First-principles data

Crystal; Space group; experiment; Functional; Remark; Result
Li2Mn2Si2O7; Ama2; -; r2SCAN+U; -; "maximum local magnetic moment 4.29 Bohr magnetons; μ0M 0.00 T; FM stabilisation energy against the most favourable competing order -3 meV per magnetic atom"
Ti3InB; Pm-3m, No. 221; -; r2SCAN+rVV10; -; "maximum local magnetic moment 0.19 Bohr magnetons; μ0M 0.00 T; magnitude of the spin polarization at the Fermi level 0.00 %; FM stabilisation energy against the most favourable competing order -6 meV per magnetic atom"
Cu16NiGa15Se24S8; P1; -; r²SCAN; -; "maximum local magnetic moment 1.28 Bohr magnetons; μ0M 0.00 T; FM stabilisation energy against the most favourable competing order -15 meV per magnetic atom"
V4Fe5Zn; P4/mmm, No. 123; -; r²SCAN; -; "maximum local magnetic moment 2.53 Bohr magnetons; μ0M 0.00 T; magnitude of the spin polarization at the Fermi level 0.00 %"
Heusler Pd2MnSn; -; ordered moment 4.2 μB (for Mn), saturation moment per atom 1.058 μB (saturation magnetisation); r²SCAN; -; "maximum local magnetic moment 4.21 Bohr magnetons; μ0M 0.78 T; magnitude of the spin polarization at the Fermi level 10 %"
Bi2Fe4O9; Pbam, No. 55; ordered moment 3.73 μB (single crystal, for Fe, 15 K, single-crystal neutron diffraction); r2SCAN+U; -; "maximum local magnetic moment 3.95 Bohr magnetons; μ0M 0.00 T; FM stabilisation energy against the most favourable competing order -191 meV per magnetic atom"
Fe2Co3Al; P-3m1, No. 164; -; r²SCAN; -; "maximum local magnetic moment 3.00 Bohr magnetons; μ0M 1.71 T; magnitude of the spin polarization at the Fermi level 100 %; FM stabilisation energy against the most favourable competing order 142 meV per magnetic atom"
CsWCl6; C2/c, No. 15; -; r²SCAN; the magnetic order is undecided; "maximum local magnetic moment 0.58 Bohr magnetons; μ0M 0.00 T; FM stabilisation energy against the most favourable competing order 0.0 meV per magnetic atom"
SrCoRuO5; P21/c, No. 14; -; r²SCAN; -; "maximum local magnetic moment 1.64 Bohr magnetons; μ0M 0.00 T; FM stabilisation energy against the most favourable competing order -15 meV per magnetic atom"
cubic double perovskite Sr2CrReO6; -; Sr2CrReO6 (Fm-3m): saturation moment per atom 0.129 μB (film, magnetometry); r²SCAN; -; "maximum local magnetic moment 2.19 Bohr magnetons; μ0M 0.10 T; magnitude of the spin polarization at the Fermi level 100 %"
CaMg7V8O16; P-1, No. 2; -; HSE; -; "maximum local magnetic moment 2.19 Bohr magnetons; μ0M 0.00 T; FM stabilisation energy against the most favourable competing order -247 meV per magnetic atom"
Ag2NiO2; C2/m, No. 12; -; r2SCAN+rVV10; the magnetic order is undecided; "maximum local magnetic moment 0.89 Bohr magnetons; μ0M 0.00 T; magnitude of the spin polarization at the Fermi level 0.00 %; FM stabilisation energy against the most favourable competing order -1 meV per magnetic atom"
ZrFeP; Pnma; -; r²SCAN; -; "maximum local magnetic moment 2.31 Bohr magnetons; μ0M 0.00 T; magnitude of the spin polarization at the Fermi level 0.00 %; FM stabilisation energy against the most favourable competing order -73 meV per magnetic atom"
Gd4Mg3Rh2; P2/m; -; r²SCAN; -; "maximum local magnetic moment 7.20 Bohr magnetons; μ0M 0.00 T; magnitude of the spin polarization at the Fermi level 0.00 %; FM stabilisation energy against the most favourable competing order -38 meV per magnetic atom"
Sc8Al7CrF48; R-3; -; r²SCAN; the magnetic order is undecided; "maximum local magnetic moment 2.38 Bohr magnetons; μ0M 0.04 T; FM stabilisation energy against the most favourable competing order 0.0 meV per magnetic atom"
Sr12ZnCo5Si12O42; P1, No. 1; -; r2SCAN+U; the magnetic order is undecided; "maximum local magnetic moment 2.51 Bohr magnetons; μ0M 0.03 T; FM stabilisation energy against the most favourable competing order -3 meV per magnetic atom"